When ordered Ba₀.₅Ca₀.₅HfO₃ (space group P4/mmm) (in the unit cell of BaPbHf₂O₆) is calculated with DFT-PBE, the computed band gap is 3.6 eV.
When ordered NaTa₀.₅Nb₀.₅O₃ (space group R3) is calculated with GW (G0W0 from PBE), the computed band gap is 4.1 eV.
When Mg2PtGa (space group F-43m) is calculated with DFT (LDA), the computed band gap is 0.0 eV.
When ordered Ga₀.₂Al₀.₈As (space group Cm) (-1% uniaxial deformation along [001]) is calculated with PBE0@PBE, the computed band gap is 2.6 eV.
We ran GW (G0W0 from PBE) on InGa₂BN₄ (space group P3m1) and found that its computed band gap is 1.7 eV.
Experiment gives ZnAl2S4 (Fd-3m) a band gap of 3.42 eV (spinel). When spinel ZnAl₂S₄ is calculated with RPBE, the computed band gap is 2.6 eV.
We ran PBE0 on Sc₃InAl₂N₆ (space group P4mm) and found that its computed band gap is 2.2 eV.
As measured, unstrained WS2 (P63/mmc) has a band gap of 1.32 eV (indirect, bulk). When WS2 (space group P63/mmc) (+1.2% biaxial strain in the (0001) plane) is calculated with DFT-HSE06, the computed band gap is 1.4 eV.
Experimentally, Sb (amorphous) has a band gap of 0.1 eV. When Sb (space group Pm-3m) is calculated with PBE+SOC, the computed band gap is 0.0 eV.
When Sr₂AlTaO₆ (space group P4/mmm) (external pressure of 2 GPa) is calculated with DFT-PBE, the computed band gap is 1.1 eV.
In the lab, CuCNS (P63mc) shows a band gap of 3.6 eV. When CuCNS (space group P63mc) is calculated with PBEsol0, the computed band gap is 3.6 eV.
We ran DFT-PBE on LiBPbO₄ (space group I4̄) and found that its computed band gap is 1.3 eV.
Measurements on unstrained CsPbBr1.5Cl1.5 (alloy, Pnma) find a band gap of 2.72 eV. We ran DFT-PBEsol on ordered CsPbBr₁.₅Cl₁.₅ (space group R3̄m) (+1% equibiaxial strain in (0001)) and found that its computed band gap is 1.5 eV.
We ran DFT-r2SCAN on ordered Hf₀.₁₂₅Ti₀.₈₇₅Si (space group Fmmm) (ε_biax = +3% in the (100) plane, all other strains zero) and found that its computed band gap is 0.0 eV.
When PbSnHf₂O₆ (space group P4/mmm) is calculated with WC, the computed band gap is 2.0 eV.
We ran LAK on NiCoSi (space group Pnma) and found that its computed band gap is 0.0 eV.